Calculated properties

BaRuNiAs2 (I-4m2) was studied in SevenNet-0 (machine-learned potential) (remark: doubtful: it relaxed to a cell whose proportions differ from the given one's by over 8%), where its V/N equals 21.0 Å3/atom. ordered Hg0.25Zn0.75Se0.75Te0.25 (Pmm2) was studied in hybrid DFT (HSE06), where its V/N equals 26.1 Å3/atom. Within DFT (LDA), Ba2SrNa (P4mm) is found to have a V/N of 48.5 Å3/atom. Within DFT (LDA), ordered Al0.25In0.75P0.75Sb0.25 (Pm) is found to have a V/N of 25.5 Å3/atom. Zr2CuAs4 (P-4m2) ((001) plane strained biaxially by -0.75%) was studied in DFT (LDA), where its V/N equals 17.5 Å3/atom. Within DFT (r2SCAN), Zn2SnO4 (I-42d) is found to have a V/N of 12.7 Å3/atom. Ta2WN3 (R32) was studied in DFT (LDA), where its V/N equals 10.2 Å3/atom. Within DFT-PBEsol, ordered Sr0.5Ca0.5Sb2 (P-1) ((001) plane strained biaxially by -1%) is found to have a V/N of 28.5 Å3/atom. Within DFT-PBEsol, B3As2Sb (I-4m2) (at a pressure of 2.5 GPa) is found to have a V/N of 14.7 Å3/atom. GeSi5 (Imm2) (uniaxial strain ∥ [010]: -0.75%) was studied in DFT (r2SCAN), where its V/N equals 20.4 Å3/atom. Within MACE-MPA-0 (machine-learned potential), CuZn2WAs4 (I-42m) is found to have a V/N of 22.8 Å3/atom. MgAuF4 (P21/c) was studied in hybrid DFT (HSE06), where its V/N equals 12.9 Å3/atom. ZrSi2 (Cmcm) (+3% uniaxial strain along [100]) was studied in PET-OMat-S (machine-learned potential), where its V/N equals 17.1 Å3/atom. Experiment gives unstrained ZrSi2 (Cmcm) a volume of 16.79 Å³/atom (diffraction). Rh2ZnIn (P4/mmm) was studied in r2SCAN+SOC, where its V/N equals 14.8 Å3/atom. BaCaIrAgN (Imma) ((001) plane strained biaxially by +1%) was studied in BEEF-vdW, where its V/N equals 23.6 Å3/atom. Within r2SCAN+D4, ordered Cs0.5Rb0.5BrF (I4mm) is found to have a V/N of 28.6 Å3/atom. Within rSCAN, half-Heusler YNiBi is found to have a V/N of 22.3 Å3/atom. ordered Ga0.5Al0.5Se0.5S0.5 (P3m1) was studied in PET-MAD-S 1.6+D3(BJ) (machine-learned potential), where its V/N equals 22.8 Å3/atom. Within DFT-PBEsol, Au2HgGeS2Te2 (Fmm2) is found to have a V/N of 26.4 Å3/atom. chalcopyrite cadmium silicon phosphide ((100) plane strained biaxially by +1%) was studied in SevenNet-l3i5 (machine-learned potential), where its V/N equals 21.9 Å3/atom. ordered Cd0.2Zn0.8S0.2Se0.8 (I-4m2) was studied in WC, where its V/N equals 23.2 Å3/atom. Within PET-OMAD-S (machine-learned potential), cuprite dicopper oxide (uniaxial strain ∥ [111]: +0.75%) is found to have a V/N of 12.6 Å3/atom. Measurements on unstrained Cu2O (Pn-3m) find a volume of 12.96 Å³/atom (diffraction). Within DFT (LDA), BaGeP2 (I-42d) is found to have a V/N of 24.8 Å3/atom. Ta2V3Mn (R-3m) was studied in HISS, where its V/N equals 14.2 Å3/atom.